Simulation summary

O3 Sm2 (No. 164)
functional: PBEsol
net moment: 2.00 μB/atom

Fe1 Sb1 V1 (No. 216), on the lattice of NbFeSb
functional: r2SCAN
remark: doubtful
bulk modulus: 60 GPa

C1 Pb1 Sn1 V1 (No. 156)
functional: PBEsol
energy of formation: 0.77 eV/atom

Mo3 O12 W1 (No. 6)
functional: BLYP
remark: doubtful: it includes the strain energy of another functional's geometry
energy of formation: -2.07 eV/atom

Cr1 Mo1 O6 (No. 74), at 4.5 GPa
functional: r2SCAN
volume: 13.0 Å³/atom

Mo1 S8 W3 (No. 187), -0.75% biaxial strain in the (0001) plane
functional: GFN1-xTB (tight binding)
calculated smallest direct gap: 1.172 eV
experiment: Mo0.25W0.75S2 (alloy, P63/mmc): band gap 2.27 eV (1 layer, 300 K, scanning tunnelling spectroscopy)

HfGe2SiO8 (C2/m)
functional: PBEsol
mean electron mass: 0.35 m_e

In4S3Se3 (P2/m)
functional: vdW-DF
calculated smallest direct gap: 0.435 eV

gamma′-AlNi3
functional: EAM (force field)
volume: 12.1 Å³/atom

SrTi3O6 (R32)
functional: PBEsol
volume: 11.1 Å³/atom

Nb3Mo3Co7 (R3m), +2% uniaxial strain along [0001], other dimensions held
functional: LDA
mean distance to the nearest neighbour: 2.463 Å
shortest distance from Mo to its first shell of neighbours: 2.455 Å
longest distance from Mo to its first shell of neighbours: 3.005 Å

SnO, sheet, on the lattice of PbO
functional: HSE06@PBE
calculated band gap: 3.44 eV

TaW2Mo3 (Pm)
functional: PET-MAD-S 1.6 (machine-learned potential)
shear modulus (Hill average): 100.3 GPa
Young's modulus (Hill average): 256.9 GPa

Ni1 Pd1 Si1 (No. 216)
functional: SevenNet-l3i5 (machine-learned potential)
volume: 14.3 Å³/atom

Ga1 N2 Sc1 (No. 123)
functional: PET-MAD-S 1.6 (machine-learned potential)
remark: without LO-TO splitting
top optical phonon: 575 cm-1

SnBiSbTe4, sheet
functional: HSE06@PBE
calculated band gap: 0.86 eV

rocksalt ScN (No. 225), on the lattice of HfN
functional: vdW-DF-cx
density of states within about 0.2 eV of the Fermi level: 0.024 states/eV per atom

SrCuHfO4 (I4mm), at 10 GPa
functional: PBE
calculated band gap: 0.00 eV

B1 F4 In1 S1 (No. 216)
functional: PBE
remark: doubtful: it includes the strain energy of another functional's geometry
energy of formation: -1.81 eV/atom

Cu1 In1 Sn2 (No. 187)
functional: r2SCAN
remark: doubtful
density of states within about 0.2 eV of the Fermi level: 0.398 states/eV per atom

Li2 O1 (No. 225)
functional: r2SCAN
volume: 8.0 Å³/atom
experiment: volume 8.18 Å³/atom (diffraction)

Se2 Te5 Zn7 (No. 160), -0.8% biaxial strain in the (0001) plane
functional: PBE
hole mass (harmonic mean over directions): 0.207 m_e
energy relative to the unstrained cell: 1.208 meV/atom
mean in-plane stress, positive in tension: -0.801 GPa

N4 Si3 (No. 227), on the lattice of Ge3N4
functional: GLLB-SC
calculated smallest direct gap: 4.759 eV
experiment: unstrained N4 Si3 (cubic spinel, Fd-3m): band gap 4.8 eV (powder, soft X-ray absorption and emission spectroscopy)

Sc3AlN4 (Cmmm)
functional: PBE
remark: doubtful: the gap is so narrow that the bands may be inverted
mean electron mass: 0.21 m_e

NaCl-type TbN, +1.6% uniaxial strain along [111], other dimensions held
functional: PBEsol
remark: doubtful
density of states within about 0.2 eV of the Fermi level: 2.026 states/eV per atom
spin polarisation near the Fermi level: -96.45 %

C3 Hf2 Ti1 (No. 164)
functional: LAK
remark: doubtful: it includes the strain energy of another functional's geometry
energy of formation: -1.00 eV/atom

NbAs (P-6m2)
functional: WC
remark: doubtful: it includes the strain energy of another functional's geometry
energy of formation: -0.72 eV/atom

S1 Se3 Sn1 Zr1 (No. 6)
functional: r2SCAN+D3(BJ)
mean distance from the Zr site to its 6 nearest neighbours: 2.669 Å

As1 In2 P1 (No. 115)
functional: PET-OMAD-S (machine-learned potential)
remark: without LO-TO splitting
top optical phonon: 297 cm-1

Hf1 O4 Ti1 (No. 47), +2.25% shear strain between [100] and [001]
functional: r2SCAN
calculated smallest direct gap: 2.310 eV

LuLa4Sc3Si4 (C2/m)
functional: PBEsol
density of states within about 0.4 eV of the Fermi level: 1.090 states/eV per atom

Li6 Mn1 Na2 O6 (No. 185)
functional: r2SCAN
largest spin moment on one atom: 2.660 μB